DFT results

When 211 MAX phase Ti₂AlC (under biaxial strain of -1.5% in the (0001) plane) is calculated with DFT (PBEsol), the V/N is 13 A^3/atom.
When LiAlGe (#109) is calculated with DFT (PBEsol), the density of states within about 0.2 eV of the Fermi energy is 0.339 states/eV per atom, the orientationally averaged unscreened plasma frequency is 4.661 eV, the bare in-plane plasma frequency ω_p,ab is 5.188 eV, the Drude plasma frequency for light polarized along c is 3.368 eV, the mean ρ_0 × λ over crystal directions is 16.27 10⁻¹⁶ Ω m² and the in-plane ρλ product is 13.78 10⁻¹⁶ Ω m².
When B2 RhAl (Pm-3m) (on the lattice of RhGa) is calculated with optB88-vdW, the density of states within about 0.2 eV of the Fermi energy is 0.358 states/eV per atom and the Fermi-surface average of v_F is 4.666 10⁵ m/s.
We ran DFT (PBEsol) on ScAuGe (#186) (under an applied pressure of 5 GPa) and found that its computed bandgap is 0.0 eV.
When beta-Sn (#141) is calculated with PBE+D3(BJ), the in-plane ρλ product is 7.918 10⁻¹⁶ Ω m² and the c-axis resistivity–mean free path product is 8.955 10⁻¹⁶ Ω m².
When TiSiC2 (P-4m2) (-2.4% biaxial strain in the (110) plane) is calculated with GW (G₀W₀@PBE), the computed lowest direct band-gap energy E_dir is 1.296 eV.
Experimentally, Si0.5Ge0.5 (alloy, amorphous) has an optical gap of 1.45 eV (film, hydrogenated a-Si,Ge:H, about 50 at.% Ge, glow discharge, Tauc plot). When zinc-blende Si₀.₅Ge₀.₅ (#216) is calculated with GFN1-xTB (tight binding), the computed bandgap is 0.3 eV.
When KLiTe (P4/nmm) (+2% uniaxial strain along [001]) is calculated with PET-OMat-S (machine-learned potential), the energy relative to the unstrained structure is 0.868 meV per atom and the uniaxial stress (tension positive) is 0.444 GPa.
In the lab, GaN (P63mc) shows a volume of 11.52 Å³/atom (diffraction). When wurtzite GaN is calculated with DFT (PBEsol), the V/N is 11 A^3/atom.
When MgZnO2 (P-6m2) (+1% uniaxial strain along [1-100]) is calculated with DFT (PBEsol), the isotropic aggregate V_P is 6.848 km/s, the polycrystalline transverse sound velocity is 3.391 km/s and the Debye temperature derived from elastic moduli is 506.6 K.
Experiment gives AgCl (rock salt, Fm-3m) at ambient pressure a bulk modulus of 43.41 GPa (295 K, adiabatic, from single-crystal elastic constants, ultrasonic pulse). We ran DFT (LDA) on rock-salt AgCl (under an applied pressure of 4 GPa) and found that its bulk modulus B_0 is 90 GPa.
Experiment gives unstrained TaAl3 (I4/mmm) a band gap of 0 eV (metallic, no gap). When TaAl₃ (#65) (with the lattice vectors of TaW₃) is calculated with DFT (LDA), the computed bandgap is 0.0 eV.
We ran PET-OMat-S (machine-learned potential) on GeSi3 (P3m1) (-1% biaxial strain in the (0001) plane) and found that its energy relative to the unstrained structure is 2.651 meV per atom and its average in-plane normal stress (+ tensile, − compressive) is -2.062 GPa.
Measurements on CdSe (F-43m) find a band gap of 1.7 eV (sphalerite, 300 K, direct). When zinc-blende CdSe (#216) is calculated with hybrid DFT (HSE06), the computed bandgap is 1.2 eV.
We ran hybrid DFT (HSE06) on 3R-CuAlO₂ and found that its computed bandgap is 3.5 eV.
We ran PET-OMat-S (machine-learned potential) on PbCdSe₂ (#166) and found that its formation enthalpy is -0.5 eV atom⁻¹.
We ran PET-OMat-S (machine-learned potential) on PdCuSn₂ (#164) and found that its bulk modulus B_0 is 87 GPa.
We ran DFT (PBEsol) on TiSi₂C₃ (#119) and found that its unit-cell parameter a is 3.143 Å, its c is 13.58 Å, its density ρ is 3.467 g/cm3, its mean nearest-neighbor separation is 1.914 Å, its shortest C–X distance (X in the first shell) is 1.890 Å and its longest C bond length in the first coordination shell is 2.012 Å.
We ran DFT (PBEsol) on VZrCSi (#123) (remark: without LO-TO splitting) and found that its top zone-centre optical mode is 491 1/cm.
We ran PBE+D4 on AlBN₂ (#156) (remark: doubtful) and found that its m_e* is 0.50 m0.
We ran DFT (PBEsol) on TiNbCo6 (P-6m2) and found that its formation enthalpy is -0.2 eV atom⁻¹.
When ScIn₂GaN₄ (#166) is calculated with DFT (PBE) (remark: doubtful: it includes the strain energy of another functional's geometry), the formation enthalpy is -0.3 eV atom⁻¹.
Experiment gives ZnO (F-43m) a band gap of 3.27 eV (zinc blende). We ran PW91 on ZnO (F-43m) and found that its computed lowest direct band-gap energy E_dir is 0.724 eV.
We ran rSCAN on LaI₂ (#225) and found that its density of states within about 0.2 eV of the Fermi energy is 1.952 states/eV per atom and its Fermi-surface average of v_F is 1.318 10⁵ m/s.